In4Se3S in R3m, at 2 GPa by r²SCAN+D3(BJ) -> cell parameter a 3.933 angstrom, unit-cell parameter c 48.45 angstrom, mass density 5.589 g/cm³, average nearest-neighbor distance ⟨dNN⟩ 2.592 angstrom, shortest S–neighbor distance in the first coordination shell 2.529 angstrom, maximum first-shell bond length around sulfur 2.529 angstrom
strontium iridium nickel phosphide SrIrNiP2 in I-4m2 by MACE-MPA-0 (machine-learned potential) -> bulk elastic modulus 71 GPa
Y2CO in R-3m by DFT (r2SCAN) -> average volume per atom 15.3 A^3/atom
titanium vanadium molybdenum oxide TiV2MoO6 in R3, +1.2% biaxial strain parallel to (11-20) by DFT (r2SCAN) (remark: doubtful) -> average volume per atom 10.5 A^3/atom
NaInCl4 (sodium tetrachloroindate) in I-4 by MS2 -> calculated minimum direct energy gap 4.287 eV
magnesium lead sulfide Mg2PbS3 in P-3m1 by r²SCAN+SOC -> calculated bandgap 1.26 eV
ordered Sc0.2In0.8N in I-4m2 by DFT-PBEsol -> average volume per atom 15.2 A^3/atom
ordered PbS0.8Te0.2 in R-3m, +2% biaxial strain parallel to (11-20) by hybrid DFT (HSE06) (remark: without LO-TO splitting) -> highest Γ-point phonon frequency 227 cm^-1
Al4NP2As in P-4m2, lattice parameters set to Ga4NP2As values by DFT-PBEsol (remark: without LO-TO splitting) -> highest Γ-point phonon frequency 502 cm^-1
sodium rhodium selenide NaRhSe2 in P-3m1 by RPA@r²SCAN -> heat of formation -0.84 eV per atom
Y3Fe2Hg intermetallic in P4/mmm by DFT (r2SCAN) (remark: not the ground state; doubtful: it relaxed to a cell whose proportions differ from the given one's by over 8%) -> electronic density of states near the Fermi level (within about 0.2 eV) 0.864 states/eV per atom, spin polarization around the Fermi energy -13.58 %, VRH shear modulus G 30.67 GPa, aggregate Young's modulus Y (VRH) 79.49 GPa, second-order elastic constant C11 93.84 GPa, second-order elastic constant C12 55.77 GPa
cesium sodium molybdenum chloride CsNaMoCl6 in P312, +2.4% biaxial strain parallel to (0001) by DFT-PBEsol -> electronic density of states near the Fermi level (within about 0.2 eV) 0.831 states/eV per atom, spin polarization around the Fermi energy 100 %, maximum atom-resolved spin moment 1.429 Bohr magnetons, elastic strain energy 2.125 meV/atom, mean in-plane stress σ∥ (positive = tensile) 0.409 GPa
SbInSe3 in P2_1/m by DFT-PBEsol -> Debye temperature (elastic) 194.6 K
NaAlSe2 in C2/c, +1.6% biaxial strain in the (001) plane, other dimensions held by HISS (remark: without LO-TO splitting) -> highest Γ-point phonon frequency 435 cm^-1
rubidium silver rhodium fluoride RbAg2RhF6 in R-3, -0.8% biaxial strain parallel to (11-20) by DFT-PBEsol -> static dielectric constant ε0 6.8
ordered Ga0.375Al0.625P in R3m by DFT-PBEsol (remark: without LO-TO splitting) -> highest Γ-point phonon frequency 473 cm^-1
Mo6IrAl intermetallic in P4/mmm by DFT (LDA) -> electronic density of states near the Fermi level (within about 0.2 eV) 0.786 states/eV per atom
zinc-blende strontia in F-43m by WC -> calculated bandgap 2.42 eV; vs experiment: SrO (Fm-3m): band gap = 5.8 eV
NiTi intermetallic in P2_1/m by hybrid DFT (HSE06) -> average volume per atom 13.4 A^3/atom; vs experiment: volume = 13.73 Å³/atom (diffraction)
Fe7Al2 in P-3m1, +1.2% biaxial strain in the (0001) plane by DFT (r2SCAN) -> magnetic moment per atom 1.94 μB/atom
ilmenite-type MnNiO3, -1% biaxial strain parallel to (0001) by DFT (r2SCAN) -> maximum atom-resolved spin moment 2.529 Bohr magnetons, elastic strain energy 2.419 meV/atom, mean in-plane stress σ∥ (positive = tensile) -4.199 GPa; vs experiment: unstrained MnNiO3 (R-3): ordered moment = 2.2 μB (for Mn, neutron diffraction)
ordered GaP0.8Sb0.2 in Imm2 by GLLB-SC -> directional harmonic mean hole mass ⟨1/mh*⟩⁻¹ 0.289 m₀
indium gallium telluride InGaTe in P3m1 by hybrid DFT (HSE06) (remark: without LO-TO splitting) -> highest Γ-point phonon frequency 126 cm^-1
ZrRuNiMg in F-43m by DFT-PBEsol -> bulk elastic modulus 150 GPa
Mg4IrCu intermetallic in I422, under 2.5 GPa pressure by DFT (r2SCAN) -> electronic density of states near the Fermi level (within about 0.2 eV) 0.201 states/eV per atom
RbAcSeTe in R3m by r²SCAN+D3(BJ) -> directional harmonic mean hole mass ⟨1/mh*⟩⁻¹ 0.618 m₀
Mg3Hg3Se5Te in P3m1 by DFT-PBEsol -> minimum optical phonon frequency ω_min at the Γ point (imaginary modes negative) 15.78 cm^-1
CsRbGeCl4 in I4mm, uniaxial strain ε = +1% along [110] by PET-MAD-S 1.6 (machine-learned potential) -> elastic strain energy 0.221 meV/atom, σ (uniaxial, tension positive) 0.215 GPa
cesium silver gold chloride Cs3Ag2AuCl6 in C2/m by DFT (r2SCAN) (remark: doubtful) -> directional harmonic mean hole mass ⟨1/mh*⟩⁻¹ 3.593 m₀
CoCuPt8 intermetallic in Cmmm by DFT (r2SCAN) -> magnetic moment per atom 0.42 μB/atom
ordered Mg0.5Zn0.5Zr3O in Fm-3m by DFT-PBEsol -> average volume per atom 17.3 A^3/atom
Mg3ZnO2S2 in Pmm2 by WC (remark: doubtful: it includes the strain energy of another functional's geometry) -> excess enthalpy over a mechanical mixture of Pmmn Mg2OS and Pmmn Zn2OS -33.03 meV/atom